Crystal	Symmetry	System	Theory	Remark	Result	measured
LaYGe3	Cmcm, No. 63	(001) slab, 8.0 Å thick	HISS	doubtful	electronic density of states near the Fermi level (within about 0.2 eV) 0.302 states/eV per atom	-
CdPbO3	R-3, No. 148	N_O, substitution level 1/18	r2SCAN	-	unit-cell parameter a 5.689 angstrom; unit-cell edge length c 15.07 angstrom; avg. dopant–NN distance (4 neighbors) 2.325 angstrom; lattice volume change on a per-atom basis 0.698 %	-
ZrRu	Cmcm, No. 63	-	r2SCAN+rVV10	-	V/N 17 Å³ per atom	ZrRu (Pm-3m): volume = 17.21 Å³/atom (diffraction)
Ni6CuAgSnPb11	Pm, No. 6	-	HISS	-	V/N 22 Å³ per atom	-
Pd2AgSe4	Fd-3m, No. 227	Ag_Pd^0, cell size N_atoms = 56	SCAN+rVV10	-	electronic density of states near the Fermi level (within about 0.4 eV) 0.476 states/eV per atom	-
MgZrAg	P4/nmm, No. 129	-	MACE-MPA-0 (machine-learned potential)	-	bulk modulus B 67 GPa	-
Pt5AgZn6	Cmmm, No. 65	(010) slab, 6.0 Å thick	r2SCAN+SOC	-	electronic density of states near the Fermi level (within about 0.2 eV) 0.306 states/eV per atom	-
Cs2CuMnI5Cl	Fmm2, No. 42	-	PBEsol	-	V/N 36 Å³ per atom	-
HfZr5In4	P4/mmm, No. 123	-	PBEsol	-	bulk modulus B 103 GPa	-
Fe2CoGe	F-43m	-	WC	doubtful: it includes the strain energy of another functional's geometry	heat of formation -0.2 eV/atom	-
Ba4Sr5Ir	I4/mmm, No. 139	V_Ba^0, 30-atom cell, μi = μi(pure element)	HSE06	doubtful: it includes the strain energy of another functional's geometry	E_form 1.0 eV	-
ruthenium(III) iodide (RuI3)	P63/mcm, No. 193	Co_Ru, substitution level 1/6	GAM	doubtful: it includes the strain energy of another functional's geometry	energy of substitution 0.1 eV	-
BaNb7O9	P4/mmm, No. 123	-	HSE12s	-	electronic density of states near the Fermi level (within about 0.4 eV) 0.150 states/eV per atom	-
TiCoNiAl	F-43m, No. 216	Pt_Co, substitution level 1/8	PBEsol	-	electronic density of states near the Fermi level (within about 0.4 eV) 0.870 states/eV per atom; total spin moment ms of the cell 0.002 μB; highest spin moment of any atom 0.001 μB	-
CaPd4Ga6	P-6m2, No. 187	-	HSE06	-	heat of formation -0.7 eV/atom	-
δ′-NbN	P63/mmc	-	r2SCAN	-	unit-cell parameter a 2.970 angstrom; unit-cell edge length c 5.580 angstrom	a = 2.968, c = 5.549 Å (δ', anti-NiAs type, 298 K)
dicobalt boride (Co2B)	I4/mcm, No. 140	(100) slab, 4.9 Å thick	HSE06	-	calculated band-gap energy 0.0 eV	bulk Co2B (I4/mcm): band gap = 0 eV (a metal, no gap)
Cd3HgTe4	Pmm2, No. 25	Al_Cd (site 2 of 2), substitution level 1/12	HSE06	-	calculated width of the largest electronic gap close to EF 0.995 eV; calculated gap between the highest occupied and lowest unoccupied levels 0.000 eV	Cd0.75Hg0.25Te (alloy, F-43m): optical gap = 1.03 eV (film, electrodeposited, annealed at 300 C, optical absorption)
Sc4In3AlN8	R3m, No. 160	V_Sc^0 (site 2 of 4), cell size N_atoms = 48	r2SCAN+D3(BJ)	doubtful: the moment doesn't fit the electron count, so bands are partly filled on this k-mesh	total spin moment ms of the cell 1.88 μB; highest spin moment of any atom 0.445 μB	-
ZrSnS4	Pmn21, No. 31	Mo_Sn, substitution level 1/4	SevenNet-0 (machine-learned potential)	doubtful: it includes the strain energy of another functional's geometry	energy of substitution -0.2 eV	-
Sr2CrNbO6	C2/m	neutral Sr vacancy, 30-atom cell	PBEsol	not the ground state	total spin moment ms of the cell 7 μB; highest spin moment of any atom 1.898 μB	-
Cd6SSe4Te	C2, No. 5	(100) slab, 6.5 Å thick	HSE06	-	calculated lowest direct bandgap 2.311 eV	-
Ca4LuB3O10	Cm, No. 8	-	DSH	-	calculated width of the largest electronic gap close to EF 8.210 eV; calculated gap between the highest occupied and lowest unoccupied levels 8.210 eV	-
MoIn2SbO8	Cmmm	-	PBEsol+DMFT	not the ground state	maximum long-time d-shell magnetic moment in the paramagnetic phase 0.919 μB; largest instantaneous d-shell moment m_inst 1.656 μB	-